Co2W (Cmcm), without spin polarization by r2SCAN → density 14.09 g/cm³, cohesive energy 5.57 eV/atom, states at Fermi level 1.128 per eV per atom
SiO2(010) surface (Cc) by PBEsol → surface energy 1.21 J/m²; vs observed: SiO2 (amorphous, fused silica): mean surface energy 0.3 J/m² (approximate, solid-vapour)
NiYSb (F-43m), temperature: 300 by Boltzmann equation in PET-MAD, on a structure that the potential relaxed and DFT didn't → mean lattice thermal conductivity at 300 K by the Boltzmann equation in a learned potential 6.93 W/(m K), lattice thermal conductivity in its best direction at 300 K by the Boltzmann equation in a learned potential 6.93 W/(m K), lattice thermal conductivity in its worst direction at 300 K by the Boltzmann equation in a learned potential 6.93 W/(m K), ratio of the best direction's lattice thermal conductivity to the worst's at 300 K by the Boltzmann equation in a learned potential 1.00, mean lattice thermal conductivity with one isotope of each element at 300 K by the Boltzmann equation in a learned potential 7.08 W/(m K), mean width of the phonons, as a share of their frequency, at 300 K by the Boltzmann equation in a learned potential 1.02 %; vs observed: thermal conductivity 2.3 W/(m K) (300 K, lattice part)
PtNiS2(102) surface (I4122), without spin polarization by r2SCAN → surface energy 0.94 J/m²
Pt5Al2O4 (R-3m), (01-18) surface by r2SCAN → work function 5.09 eV
Ca2TaNbO4F2 (Pm) by r2SCAN → density 5.93 g/cm³, energy above competing phases 27 meV/atom, cohesive energy 6.47 eV/atom
ordered Ge0.5Si0.5As (P2/m) by r2SCAN → hole mass in the heaviest direction 1.49 mₑ, holes' distance to the next band at their edge 0.92 eV, holes' least distance to the next band, among the states near their edge 0.73 eV, distance from the holes' edge to the other spin's 0.00 eV
BiAgP2Se6 (P312) by r2SCAN → shear modulus 6 GPa, Young's modulus 15 GPa
β-cristobalite-type GeO2 (I-42d) by HSE06 → magnetic moment 0.00 μB per atom
BeLi2BCN (P-6m2) by r2SCAN → volume 7.7 Å³ per atom
W6SrBr6Cl8 (R-3) by r2SCAN → density 4.92 g/cm³, energy above competing phases 24 meV/atom, cohesive energy 4.28 eV/atom
Cs2HgSnTe4 (Fddd) by an optimally tuned hybrid with spin-orbit coupling → calculated band gap 1.67 eV
Sn2VTaSb2 (F222) by r2SCAN → magnetic moment 0.00 μB per atom
Au2MgO4 (I41/a) by B3LYP (remark: without LO-TO splitting) → highest zone-center phonon 633 cm⁻¹
Bi4Te5S (R-3m), temperature: 300, bands: hse06, carriers: electrons, doping: 19 by r²SCAN's bands fitted to HSE06's (with spin-orbit coupling) → band gap of the bands used, in HSE06 with spin-orbit coupling 0.19 eV
BiSbAsTe3SI (R3m) by HSE06 (remark: without spin-orbit coupling) → calculated band gap 0.85 eV